Computed values

We ran MACE-MPA-0 (machine-learned potential) on AlO3Y in R-3c, #167 and found that its atomic volume is 10 Å3/atom. In experiments on AlO3Y (P63/mmc), the volume is 12.34 Å³/atom (diffraction).